Q: What does HSE06@PBE give for a nanosheet of In2SSe?
A: The theoretical band gap is 2.26 eV.

Task: estimate the PBE0 result for Ni3TeO6 [R3].
Answer: theoretical band gap 3.14 eV
As measured, Ni3TeO6 (R3) has an optical gap of 2.6 eV (roughly, the onset of strong interband transitions, at 4.2 and 300 K, from optical transmittance, on a single crystal).

Task: estimate the optB88-vdW result for HfTa2Ge6 [C222] (-3% biaxial strain in the (100) plane).
Answer: theoretical band gap 0.00 eV

Q: What does HSE06@PBE give for rock-salt MgSe [Fm-3m] (+0.75% uniaxial strain along [110])?
A: The theoretical band gap is 2.59 eV.
Experiment gives unstrained MgSe (zinc blende, F-43m) a band gap of 4.05 eV (300 K).

Q: What does PBEsol give for As5Ga3In3P [Pmm2] (uniaxial strain ∥ [001]: +1.5%, transverse dimensions constant)?
A: The theoretical band gap is 0.00 eV.

Task: estimate the PW91+SOC result for rock salt AgCl (sheared by +4.5% between the [001] and [110] axes).
Answer: theoretical band gap 0.81 eV
As measured, unstrained AgCl (Fm-3m) has a band gap of 3.25 eV (4.2 K, optical absorption).

Task: estimate the HSE06 result for MnSe [R-3m] (at a pressure of 6 GPa).
Answer: theoretical band gap 2.23 eV
Experiment gives MnSe (NaCl type, Fm-3m) at ambient pressure a band gap of 2.5 eV.

Task: estimate the HSE06@PBE result for AlInMgO4 [Imma].
Answer: theoretical band gap 4.28 eV